Formula & Space group & Theory & Volume [Å³/atom] & experimental value \\
\hline
orthorhombic MgFeGaO$_4$ & Imma, orthorhombic & r2SCAN+U & 10.6 & - \\
orthorhombic La$_2$InN & Cmcm, orthorhombic & r²SCAN & 24.4 & - \\
CuC2N2H10Cl4 & P21/c & r2SCAN+rVV10 & 10.9 & - \\
orthorhombic SrCa(CO$_3$)$_2$ & Pmc2$_1$, orthorhombic & r²SCAN & 12.1 & volume 12.24 Å³/atom (diffraction) \\